First-principles data

Cu3Ag3Sn2 in P4mm, -1.5% biaxial strain in the (001) plane
functional: r2SCAN
remark: doubtful
energy relative to the unstrained cell: 1.251 meV/atom

SiGe in P63/mmc, +2.4% uniaxial strain along [11-20], other dimensions held
functional: PBEsol
remark: without LO-TO splitting
highest zone-center phonon frequency: 464 cm-1
expt.: Si0.5Ge0.5 (diamond-type random alloy, Fd-3m): highest zone-centre phonon 490 cm⁻¹ (film, 300 K, Raman scattering)

monoclinic HfZr₄WN₆ in Pm, no. 6
functional: PBE
density of states within about 0.4 eV of the Fermi level: 0.341 states/eV per atom

FeB-type lanthanum monosilicide, under 2 GPa
functional: PBEsol
longest distance from La to its first shell of neighbours: 3.235 Å
change in volume: -2.567 %

trigonal ordered Hf₀.₆Ti₀.₄Se₁.₂Te₀.₈ in P3m1, no. 156
functional: PBE+D3(BJ)
formation energy: -1.06 eV/atom

rhombohedral Sc₄Al₃N₇ in R3m, no. 160
functional: r2SCAN
volume: 10.1 Å³/atom

trigonal SrMg₂Bi₂ in P3̄m1, no. 164, uniaxial strain ∥ [112̄0]: +1.2%
functional: PBEsol
mean transverse strain: -0.310 %

LuTe in P63/mmc
functional: PET-OMat-S (machine-learned potential)
volume: 27.5 Å³/atom
expt.: LuTe (Fm-3m): volume 26.48 Å³/atom (diffraction)